Calculated properties

crystal  space group  case  observed  functional  remark  result
Rb2ZrClBr5  I4mm  -  -  mBEEF  -  atomic volume 35.2 Å3/atom
InNiO2  C2/m  -  -  vdW-DF-cx  -  magnetic moment per atom 0.22 μB per atom
monoclinic ZrNbSi2  P21/m  -  -  HISS  -  atomic volume 16.1 Å3/atom
orthorhombic CsRbPbBrI3  Imm2  -  -  r2SCAN  -  hole effective mass (harmonic mean over directions) 0.318 m0; highest Γ-point phonon frequency of the simulation cell 98.81 cm^-1
orthorhombic ZnSbTe  Pmn21  -  -  PET-OMat-S (machine-learned potential)  without LO-TO splitting  maximum zone-center phonon frequency (no LO-TO splitting) 160 cm^-1
NiCu2Al4  I4/mmm  -  -  MS1  -  DOS near EF (about ±0.2 eV) 0.230 states/eV per atom
tetragonal Ag2CuAsTe4  I-4  -  -  LDA  doubtful: it includes the strain energy of another functional's geometry  formation energy per atom 0.07 eV/atom
tetragonal SrAg2PbS4  I-42m  -  -  PBEsol  -  density 5.838 g cm⁻³; average distance from each atom to its closest neighbor 2.576 Å; a-axis length 6.889 Å; cell length c 7.657 Å; average nearest-neighbor distance at the 4-coordinate Pb site 2.839 Å
tetragonal CuBiOTe  P4/nmm  -1.5% uniaxial strain along [100]  -  r2SCAN  -  atomic volume 19.4 Å3/atom
Zr3Se2Te4  P-3m1  -  -  rVV10  -  a-axis length 3.934 Å; cell length c 19.77 Å; density 5.901 g cm⁻³; average distance from each atom to its closest neighbor 2.867 Å
orthorhombic Sc3Se2S  Immm  +2% uniaxial strain along [001], other dimensions held  -  r2SCAN  -  DOS near EF (about ±0.2 eV) 0.518 states/eV per atom; elastic strain energy 3.337 meV atom⁻¹; stress along the uniaxial loading direction (positive for tension) 2.701 GPa
rhombohedral GeBi2Te4  R-3m  -  volume = 29.61 Å³/atom (diffraction)  GFN1-xTB (tight binding)  -  atomic volume 28.1 Å3/atom
rhombohedral Nb3MoS8  R3m  -  -  rVV10  -  lowest zone-centre optic mode frequency (negative when imaginary) 77.00 cm^-1
orthorhombic TaPd2  Immm  -2.25% biaxial strain in the (100) plane  -  r2SCAN  without LO-TO splitting  maximum zone-center phonon frequency (no LO-TO splitting) 223 cm^-1
ZnInGaTe4  I-4  -  -  PBEsol  doubtful  effective mass of electrons 0.09 m0
orthorhombic CsPbBr3  -  -  -  r²SCAN+rVV10  -  computed energy band gap 3.23 eV